Simulation summary

formula; symmetry; case; theory; result; expt.
KV4O8; I4/m; (100) surface; r2SCAN; surface energy σ 0.55 J/m^2; -
Tl2GeAs2S6; P-3; -; r²SCAN+rVV10; bulk modulus 40 GPa; -
Sc3Au4Zn2; Amm2; -; r2SCAN; "shear modulus 30 GPa; elastic modulus 82 GPa"; -
Cu2MgSiSeS3; Cm; -; HSEsol; atomic volume 19.1 Å^3/atom; -
ilmenite-type NiMnO3; -; -; r²SCAN+U; magnetic moment 0.20 μB per atom; saturation moment per atom = 0.14 μB (ilmenite, approximate, per formula unit)
ZnRuO4; P2/c; -; r2SCAN; magnetic moment 0.00 μB per atom; -
Pt7Cu; Fm-3m; -; r2SCAN; bulk modulus 261 GPa; -
sodium tetrathioarsenate; I-43m; -; r²SCAN+rVV10; "D_calc 2.65 g/cm^3; energy above the lowest-energy combination of other phases -31 meV atom⁻¹; crystal binding energy relative to isolated atoms 3.27 eV per atom"; -
hexagonal lanthanum(III) oxide; -; (11-22) face; r2SCAN; surface energy σ 1.00 J/m^2; -
zirconium digermanide; Cmcm; -; HSE06; "bulk modulus K at the HSE06 level 120 GPa; shear modulus calculated with the HSE06 hybrid functional 83 GPa; modulus of elasticity (HSE06) 202 GPa"; -
Ra4Hf3O10; I4/mmm; -; HSE06; calculated Eg^dir 5.25 eV; -
Fe3GaSi2; P-3m1; -; r2SCAN; bulk modulus 252 GPa; -
lithium magnesium germanate; Pmn21; -; r2SCAN; calculated electronic band gap 4.72 eV; band gap = 5.47 eV (orthorhombic Pmn2_1, powder, 300 K, diffuse reflectance spectroscopy)
BaAl2O(BO3)2; R32; -; AFQMC on cohesion (with the RPA's size correction); "AFQMC cohesive energy 6.46 eV per atom; proportion of the cohesion energy arising from correlation effects 26.6 %"; -
CaAsP2; P-1; -; r2SCAN; atomic volume 21.3 Å^3/atom; -
Y12Co6Ga; Im-3; -; r2SCAN; "shear modulus 31 GPa; elastic modulus 78 GPa"; -